DFT results

| Compound | Space group | Case | Method | Remark | Result | experimental value |
|---|---|---|---|---|---|---|
| NaY<sub>2</sub>FeO<sub>6</sub> | #148 | - | r2SCAN | - | max. atomic spin moment m<sub>s</sub> 2.596 μB | - |
| Sn<sub>2</sub>GeSi | #115 | - | PBE+D3(BJ) | - | ΔH<sub>f</sub> 0.1 eV atom⁻¹ | - |
| ilmenite-type MnSnO3 | R-3 | +3% biaxial strain in the (0001) plane | PET-OMat-S (machine-learned potential) | - | total energy per atom referenced to zero strain 19.79 meV per atom; average of the two in-plane principal stresses (tension taken as positive) 8.306 GPa | - |
| rock salt lanthanum antimonide | #225 | biaxial ε<sub>∥</sub> = +1.5%, (001) plane | r2SCAN | doubtful | D(E) averaged from about 0.2 eV below to about 0.2 eV above E<sub>F</sub> 0.063 states/eV per atom | - |
| Zr<sub>3</sub>TiO<sub>8</sub> | #38 | - | MACE-MPA-0+D3(BJ) (machine-learned potential) | - | ΔH<sub>f</sub> -3.4 eV atom⁻¹ | - |
| Cs<sub>2</sub>Tl<sub>2</sub>Br<sub>3</sub>Cl<sub>3</sub> | #42 | - | PBEsol+D3(BJ) | - | computed direct band gap 1.084 eV | - |
| TaNbRu<sub>2</sub> | #123 | - | PBEsol | - | lowest q = 0 optical phonon frequency ν<sub>opt</sub> (minus sign if imaginary) 110.8 cm-1 | - |
| barium oxide | #129 | fixed PbO cell | LDA | - | hole effective mass m<sub>h</sub>* harmonically averaged over directions 1.471 m₀ | - |
| Zr<sub>3</sub>SiO<sub>8</sub> | #123 | - | LDA | - | ΔH<sub>f</sub> -3.2 eV atom⁻¹ | - |
| Rb2MnF6 | Fm-3m | - | HSEsol | - | computed bandgap 5.6 eV | - |
| Ta<sub>3</sub>VO<sub>10</sub> | #38 | biaxial ε<sub>∥</sub> = +1.6%, (001) plane | r2SCAN+rVV10 | - | average volume per atom 16 Å^3/atom | - |
| rock salt tantalum carbide | - | - | r2SCAN | - | D(E) averaged from about 0.2 eV below to about 0.2 eV above E<sub>F</sub> 0.304 states/eV per atom; mean Fermi velocity ⟨v<sub>F</sub>⟩ 9.958 10⁵ m/s | - |
| Na<sub>2</sub>TaNbO<sub>6</sub> | #225 | - | PBE0 | - | computed bandgap 4.0 eV | - |
| tin disulfide | - | nanosheet | PBE | without LO-TO splitting | highest optical phonon frequency at Γ 344 cm-1 | - |
| Zr<sub>4</sub>CN<sub>3</sub> | #221 | at 7.5 gigapascals | PET-OMat-S (machine-learned potential) | - | Hill-averaged shear modulus G<sub>H</sub> 158.8 GPa; Young's modulus E in the Hill approximation 397.5 GPa; C<sub>11</sub> 557.1 GPa; C<sub>12</sub> 121.1 GPa; C<sub>44</sub> 128.3 GPa; Poisson's ratio ν<sub>H</sub> in the Hill approximation 0.251 | - |
| Al5InN6 | P31m | - | optB88-vdW | - | average electron effective mass 0.30 m₀ | - |
| Li<sub>2</sub>VBiO<sub>6</sub> | #146 | - | PBEsol | - | hole effective mass m<sub>h</sub>* harmonically averaged over directions 1.572 m₀ | - |
| tetragonal germanium dioxide | - | +0.8% uniaxial strain parallel to [100] | PBEsol | without LO-TO splitting | highest optical phonon frequency at Γ 824 cm-1 | unstrained GeO2 (rutile-type, P42/mnm): highest zone-centre phonon = 873 cm⁻¹ (300 K, micro-Raman spectroscopy) |
| W<sub>2</sub>MoO<sub>9</sub> | #65 | - | PBEsol | doubtful: the gap is so narrow that the bands may be inverted | average electron effective mass 0.23 m₀ | - |
| CdSn<sub>2</sub>ZnO<sub>4</sub> | #99 | at 6 gigapascals | PBE+D3(BJ) | - | unit cell dimension a 3.931 angstrom; c 14.74 angstrom; calculated density 6.986 g cm⁻³; average nearest-neighbor distance 2.156 angstrom; shortest Cd–neighbor distance in the first coordination shell 2.171 angstrom; maximum first-shell Cd–neighbour separation r<sub>max</sub> 2.176 angstrom | - |
| HgBrI | P-4m2 | - | PBE+D3(BJ) | - | bulk modulus 15 GPa | - |
| CsLiNb<sub>2</sub>O<sub>6</sub> | #146 | - | PBE | - | computed bandgap 4.0 eV | - |
| WCo2Al | P4/mmm | - | PBE | - | ΔH<sub>f</sub> -0.3 eV atom⁻¹ | - |
| CdTeMoO6 | P-421m | -1.5% biaxial strain in the (001) plane | rev-vdW-DF2 | - | strain component in the direction normal to (001) 1.109 % | - |
| HfZrCN | Cm | +0.8% uniaxial strain along [100] | PET-OMAD-S (machine-learned potential) | - | average volume per atom 12 Å^3/atom | - |
| Mn3Pd3AsP2 | P-6 | - | LDA | doubtful: it includes the strain energy of another functional's geometry | ΔH<sub>f</sub> -0.2 eV atom⁻¹ | - |
| B1 zirconium carbide | - | uniaxially strained by +4.5% along [001], zero transverse strain | PBE | - | average nearest-neighbor distance 2.355 angstrom; shortest C–neighbor distance in the first coordination shell 2.355 angstrom; maximum first-shell C–neighbour separation r<sub>max</sub> 2.461 angstrom | - |
| AgCuAl4 | I422 | - | MACE-MPA-0 (machine-learned potential) | - | bulk modulus 93 GPa | - |
| CrTaTe₄ | P2/m | spin polarization neglected | LDA | - | D(E) averaged from about 0.4 eV below to about 0.4 eV above E<sub>F</sub> 0.824 states/eV per atom | - |
| CuAsF<sub>4</sub> | #65 | at 12 gigapascals | RPBE | - | average volume per atom 13 Å^3/atom | - |
| MgTiO3 | C2/c | - | LAK | doubtful | average electron effective mass 3.21 m₀ | - |
| WMoO6 | Pm | +2.4% uniaxial strain along [010] | rVV10 | - | lowest q = 0 optical phonon frequency ν<sub>opt</sub> (minus sign if imaginary) 69.66 cm-1 | - |